DFT results

## triclinic Mg2CdZn2Se5 (P1), neutral vacant Se site (VSe) (next to 4 Mg), 30-atom cell
DD-r2SCANH results
calculated widest gap near the Fermi level: 2.427 eV
calculated gap between filled and empty levels: 2.427 eV

## orthorhombic SnPbSe2 (Pmc21)
r2SCAN+rVV10 results
calculated band gap: 0.84 eV

## Rh2O3(II)-type aluminium oxide, Pb substituting for Al (PbAl), 1 in 16
PBEsol+D3(BJ) results
remark: doubtful: it includes the strain energy of another functional's geometry
substitution energy: 7.72 eV

## MgS (F-43m)
PBEsol0 results
volume: 22.2 Å³ per atom
experimental value: MgS (Fm-3m): volume 17.61 Å³/atom (diffraction)

## Hf2Ta3Nb2C7 (R-3m)
PBEsol results
elastic constant C33: 554.8 GPa
elastic constant C44: 255.8 GPa
Poisson's ratio (Hill average): 0.213

## orthorhombic RaAg2SnS4 (I222), neutral vacant Sn site (VSn), 32-atom cell
r2SCAN results
remark: doubtful: the moment doesn't fit the electron count, so bands are partly filled on this k-mesh
net spin moment of the cell: 2.684 μB
largest spin moment on one atom: 0.385 μB

## tetragonal HfNbAu(100) slab (P4/nmm), 3.4 Å film
HSE06 results
density of states within about 0.2 eV of the Fermi level: 0.566 states/eV per atom

## trigonal La3Se2S (P-3m1), neutral vacant La site (VLa) (next to 6 Se), 24-atom cell, from the pure elements
r2SCAN results
formation energy: 1.83 eV

## orthorhombic Sc4HfN5(010) slab (Immm), 4.5 Å film
GAM results
work function: 2.66 eV

## monoclinic Ga7AlN6P2 (Cm), C substituting for P (CP) (next to 1 Al and 3 Ga), 1 in 4
HSE06 results
calculated widest gap near the Fermi level: 0.541 eV
calculated gap between filled and empty levels: 0.000 eV

## orthorhombic BaMgAuGa2 (Imm2)
PET-MAD-S 1.6 (machine-learned potential) results
volume: 23.6 Å³ per atom

## orthorhombic scandium sesquisulfide (Sc2S3) (Fddd)
PET-MAD-S 1.6 (machine-learned potential) results
formation energy: -2.24 eV per atom
experimental value: formation enthalpy -1171.5 kJ/mol (298 K)

## rhombohedral Pb4SnSeTe4 (R-3m)
LDA results
remark: doubtful: it includes the strain energy of another functional's geometry
formation energy: -0.37 eV per atom

## MgZnGa (C2/m), (110) surface, 11.1 Å film
r2SCAN+SOC results
work function: 4.44 eV

## Ga3Al3N5P (Cm), neutral Al interstitial, 36-atom cell
LDA results
calculated widest gap near the Fermi level: 0.283 eV
calculated gap between filled and empty levels: 0.000 eV

## Y2Ir4GeSi3 (P-4m2)
r2SCAN results
lattice constant a: 4.138 Å
lattice constant c: 9.826 Å